crystal  space group  method  bulk modulus [GPa]  measured
Ni17Rh2O20  P-1  r2SCAN+U  202  -
monoclinic Co$_{7}$Ge$_{2}$  No. 11  r2SCAN  185  -
rhombohedral RbBe$_{2}$Al$_{7}$V$_{2}$O$_{18}$  No. 166  r2SCAN  62  -
tetragonal Au$_{7}$Hg  No. 139  r2SCAN  140  -
monoclinic Mo$_{2}$Al$_{3}$Si  No. 5  r2SCAN  172  -
BaCu2Si2  I4/mmm  r2SCAN  81  -
orthorhombic Ta$_{2}$BC  No. 63  r2SCAN  301  -
BaOs2P2  I4/mmm  r2SCAN  105  -
monoclinic Cu$_{5}$Ta$_{4}$O$_{12}$  No. 12  r2SCAN  126  -
Th3MnSi5  Imma  r2SCAN  109  -
hexagonal TmRhSn  No. 189  r2SCAN  122  -
CsCu5AuP2  P3m1  r2SCAN  68  -
CuMgTiNbO6  R-3  r2SCAN+U  154  -
ThZnAsN  P4/nmm  r2SCAN+rVV10  87  -
rhombohedral trisilicon tetranitride  No. 148  r2SCAN  244  Si3N4 (P63/m): bulk modulus = 270 GPa (equation of state)
TiTa11WSi3B14  Pmmn  r2SCAN  284  -
trigonal YBi$_{6}$Te$_{5}$  No. 164  r2SCAN+D4  33  -
monoclinic CsGaC$_{7}$Sb$_{2}$  No. 12  r2SCAN+rVV10  57  -
ZrW2N4  Pbcn  r2SCAN  277  -
cubic Fe$_{12}$Rh$_{16}$Ga$_{3}$  No. 225  r2SCAN  209  -
rhombohedral Sr$_{2}$Pt$_{6}$Si  No. 166  r2SCAN  146  -
tetragonal Hf$_{5}$Au$_{4}$  No. 139  r2SCAN  149  -
trigonal KNaLa$_{4}$Ge$_{2}$Te$_{3}$  No. 156  PBEsol  30  -
NaBa3Cu3P3  R3m  r2SCAN+rVV10  32  -
orthorhombic Cs$_{2}$CuTaSe$_{4}$  No. 70  r2SCAN+rVV10  20  -
tetragonal Zn$_{2}$GaO$_{3}$F  No. 76  r2SCAN  158  -
tetragonal Zn$_{3}$Ge$_{7}$P$_{6}$  No. 111  r2SCAN  80  -
monoclinic magnesium diarsenate  No. 5  r2SCAN  117  -
Ta4NbC5  P63/mmc  r2SCAN  333  -
monoclinic Cs$_{2}$RbBi$_{2}$Ta$_{3}$O$_{12}$  No. 11  r2SCAN+rVV10  39  -
Y2SiS  R-3m  r2SCAN+rVV10  77  -
K4Zn3H2F8  I4/mmm  r2SCAN  46  -